Crystal  Symmetry  System  Functional  Mean atomic volume [Å³/atom]  experiment
ordered Sc0.6In0.2Al0.2N  #160  at 6 GPa  DFT-PBEsol  10.6  -
RuSn2  #140  -0.8% uniaxial strain along [100]  DFT (r2SCAN)  19.6  unstrained RuSn2 (I4/mcm): volume 19.37 Å³/atom (diffraction)
beta-CoGa  -  at 20 GPa  HISS  10.4  CoGa (Pm-3m) at ambient pressure: volume 11.98 Å³/atom (diffraction)
SbOBr  #129  -  PET-OMat-S+D3(BJ) (machine-learned potential)  19.8  -
CsY5S8  #12  -2.4% biaxial strain in the (001) plane  PET-OMat-S (machine-learned potential)  26.9  -
perovskite-type YRh3B  -  -  DFT (r2SCAN)  14.6  volume 14.44 Å³/atom (diffraction)
MgTiN2  #62  -  DFT (r2SCAN)  11.4  -
Y2RuZnC  #123  +1% biaxial strain in the (100) plane  DFT (r2SCAN)  19.3  -
CdZn5S5Se  #156  -  Stillinger-Weber (force field)  21.1  -
Hf5Os4Co  #123  -  vdW-DF3-opt2  16.7  -
PdNi3GeSi3  #146  -1% uniaxial strain along [11-20]  DFT-PBEsol  12.3  -
MnFe2Pd2Ni7  Pmm2  +1.5% biaxial strain in the (001) plane  DFT-PBEsol  11.6  -
HfWN2  P-6  +1.6% biaxial strain in the (10-10) plane  DFT (r2SCAN)  11.7  -
Ba2Ir3Pt  #8  -  DFT-PBEsol  20.0  -
AgF2  #64  +0.5% biaxial strain in the (010) plane  rVV10  14.5  unstrained AgF2 (Pbca): volume 13.80 Å³/atom (diffraction)
La6Mn2InGaS14  P3  no spin  DFT (r2SCAN)  22.8  -
ordered Cd0.8Hg0.2Se  #82  -  DFT-PBEsol  28.4  -
LiHfRhSn  #216  -  MACE-MPA-0 (machine-learned potential)  16.5  -
Sc5Ag4Al  #123  -0.75% biaxial strain in the (100) plane  DFT (LDA)  18.5  -
C14H16N2O6  #2  -  HSE06+D3(BJ)  8.9  volume 9.51 Å³/atom (298 K, diffraction)
Ru3Ga2B2  #65  +3.6% uniaxial strain along [001]  DFT-PBEsol  11.3  -
LuScTe2  P-3m1  -  DFT-PBEsol  25.3  -
Zr2MoGe2  P4/mbm  -  MACE-MPA-0 (machine-learned potential)  18.0  -
AgZnGaS3  #8  -  PET-OMAD-S (machine-learned potential)  20.4  -
TiPdNi2Ge2  P4mm  -  DFT (r2SCAN)  13.9  -
PbHg2MgTe4  R3m  -  PET-OMAD-S+D3(BJ) (machine-learned potential)  35.6  -
Ga2SSe2  #12  -  DFT (r2SCAN)  22.1  -
AgInSb  #107  -  r2SCAN+SOC  23.7  -
In2Al2Ga2Te5Se  #8  -  r2SCAN+D3(BJ)  31.7  -
Ni5Pd  #123  -  PET-OMat-S (machine-learned potential)  11.6  -
C8H10Se4  #4  -  r2SCAN+D3(BJ)-ATM  12.6  -
ScCoC2  #129  -  DFT-PBEsol  9.8  -